Task: estimate the DFT-HSE06 result for Ba2InNbO6 (Fm-3m).
Answer: calculated lowest direct bandgap 5.25 eV and ρ_calc 6.76 g/cm3

Q: What does DFT-HSE06 give for the sodium silver telluride NaAgTe (Pnma, #62)?
A: The calculated lowest direct bandgap is 1.25 eV.

Task: estimate the DFT-HSE06 result for the cesium cadmium hafnium oxide Cs2CdHf2O6 (I4/mmm, #139).
Answer: calculated lowest direct bandgap 4.32 eV, ρ_calc 6.96 g/cm3 and energy relative to competing phases 69 meV/atom

Task: estimate the DFT-HSE06 result for tetragonal BiOCl (P4/nmm, #129).
Answer: calculated lowest direct bandgap 4.10 eV and calculated E_g (with SOC) 3.21 eV
In the lab, it shows a smallest direct gap of 3.5 eV (298 K, optical absorption) and a band gap of 3.22 eV.

Task: estimate the DFT-HSE06 result for TlHgO2Cl (C2/m).
Answer: calculated lowest direct bandgap 0.96 eV and ρ_calc 8.05 g/cm3

Q: What does DFT-r2SCAN give for the barium iron fluoride Ba3Fe2F10 (I4/mmm, #139)?
A: The calculated lowest direct bandgap is 0.95 eV.

Task: estimate the DFT-HSE06 result for the calcium samarium beryllium oxide CaSm2BeO5 (Pmc21, #26) (remark: 4f levels left out).
Answer: calculated lowest direct bandgap 5.67 eV

Task: estimate the DFT-HSE06 result for the calcium silver bromide CaAgBr3 (P-3m1, #164).
Answer: calculated lowest direct bandgap 3.10 eV

Q: What does DFT-HSE06 give for Li3RhO3 (Cm)?
A: The calculated lowest direct bandgap is 3.44 eV.

Q: What does r2SCAN+rVV10 give for the potassium titanium bromide KTiBr3 (P63/mmc, #194)?
A: The calculated lowest direct bandgap is 0.71 eV.

Task: estimate the DFT-HSE06 result for α-MnSe (Fm-3m).
Answer: calculated lowest direct bandgap 3.07 eV
Measurements on MnSe (F-43m) find a band gap of 3.4 eV (film).

Q: What does r2SCANh give for the radium titanium oxide RaTiO3 (Pma2, #28)?
A: The calculated lowest direct bandgap is 5.10 eV and the ρ_calc is 6.50 g/cm3.